DFT results

DFT (LDA) gives GaAlAs2 (P3m1, no. 156) (+1.5% (0001) biaxial strain) a computed lowest direct bandgap of 0.426 eV.
WC predicts that D019 Ni3Sn has a density of states within about 0.2 eV of the Fermi energy of 0.594 states/eV per atom.
DFT-PBEsol predicts that HgZnSe2 (I-42d, no. 122) has a volume of 25 A^3/atom.
HSE12s predicts that costibite CoSbS (Pmn21) (remark: doubtful) has a computed lowest direct bandgap of 1.327 eV. Measurements on CoSbS (Pbca) find a band gap of 0.69 eV (thermal gap from high-temperature resistivity, Arrhenius fit of resistivity).
HSE06+D3(BJ) predicts that MgThBr6 (P-31m, no. 162) has an average electron effective mass of 1.10 m_0.
HISS gives Ge2S3 (R-3, no. 148) a computed lowest direct bandgap of 1.246 eV.
DFT-PBEsol predicts that PbCd3Se2Te2 (Amm2, no. 38) has a computed lowest direct bandgap of 1.240 eV.
DFT-HSE06 gives Ru2Al (P-3m1, no. 164) (using the Cu2Al cell parameters) a density of states within about 0.2 eV of the Fermi energy of 0.113 states/eV per atom, a spin polarization near the Fermi level of -14.91 % and a maximum local spin moment of 1.562 Bohr magnetons.
PET-OMAD-S (machine-learned potential) predicts that Sc2Se2Te (Immm, no. 71) has a volume of 26 A^3/atom.
DFT-PBEsol gives NiB2 (Pmmn) a mass per unit volume of 5.708 g/cc, an avg. NN distance r_NN of 1.844 angstrom, a lattice parameter a of 2.640 angstrom, a b of 4.725 angstrom, a lattice parameter c of 3.746 angstrom and an average distance from the Ni site to its 8 nearest neighbors of 2.097 angstrom.
GW (G0W0@r2SCAN) predicts that AgP2 (P21/c) (+2% biaxial strain in the (100) plane) has a computed E_gap of 1.2 eV.
r2SCAN+SOC predicts that wolframite-type ScTaO4 (P2/c) (-3% uniaxial strain along [010], other dimensions held) has a total energy per atom referenced to zero strain of 8.938 meV/atom and a longitudinal stress in uniaxial tension (+) or compression (−) of -8.266 GPa.
r2SCAN+rVV10 gives Ti3Ta2NbMn3Ru3 (Cmm2, no. 35) a density of states within about 0.4 eV of the Fermi energy of 0.265 states/eV per atom.
DFT-HSE06 predicts that HfAg2Zn (Fm-3m, no. 225) has an E_f of 0.0 eV atom⁻¹.
HSE12s gives Co4Ga3Ge (P4/mmm, no. 123) (under uniaxial strain of -0.5% in the [110] direction) a volume of 15 A^3/atom.
DFT-r2SCAN gives ScZrTi2P2 (I4mm, no. 107) a single-crystal elastic constant C33 of 283.6 GPa, a single-crystal elastic constant C44 of 97.24 GPa, a polycrystalline Poisson's ratio ν (Hill average) of 0.240, a polycrystalline longitudinal sound velocity of 7.219 km s⁻¹, a transverse acoustic velocity v_T in polycrystalline form of 4.220 km s⁻¹ and a Debye temperature from elastic constants of 547.1 K.
rVV10 predicts that gray Se (-2.25% biaxial strain in (10-10), no Poisson relaxation) (remark: without LO-TO splitting) has a top zone-centre optical mode of 199 cm-1. Experimentally, unstrained Se (trigonal, P3121) has a highest zone-centre phonon of 237 cm⁻¹ (A1 mode, Raman scattering).
DFT-HSE06 predicts that RbKCaH4 (I4mm, no. 107) has a computed E_gap of 4.5 eV.
optPBE-vdW predicts that BaAgAuS2 (Cmme) has an E_f of -1.0 eV atom⁻¹.
DFT-PBEsol gives Li3Au3H4F2 (Cm, no. 8) a Voigt–Reuss–Hill shear modulus of 16.10 GPa, an E_Hill of 43.24 GPa, a maximum zone-centre vibrational frequency of the computational cell of 2152 cm-1, a polycrystalline Poisson's ratio ν (Hill average) of 0.343, a polycrystalline longitudinal sound velocity of 2.867 km s⁻¹ and a transverse acoustic velocity v_T in polycrystalline form of 1.403 km s⁻¹.
DFT-PBEsol predicts that W3V (Cmcm, no. 63) has a volume of 15 A^3/atom.
DFT-r2SCAN gives WRu2Si (P4/mmm) a density of states within about 0.2 eV of the Fermi energy of 0.511 states/eV per atom, an average electron speed at the Fermi level of 5.675 10⁵ m/s, a Voigt–Reuss–Hill shear modulus of 155.7 GPa, an E_Hill of 400.5 GPa, a single-crystal elastic constant C11 of 568.9 GPa and a single-crystal elastic constant C12 of 139.7 GPa.
DFT-r2SCAN predicts that anti-ReO3 Cu3N (+2.4% (110) biaxial strain) has a volume of 14 A^3/atom. In the lab, unstrained Cu3N (Pm-3m) shows a volume of 13.87 Å³/atom (diffraction).
DFT (LDA) predicts that V5Ni (P2/m, no. 10) has a density of states within about 0.2 eV of the Fermi energy of 1.164 states/eV per atom.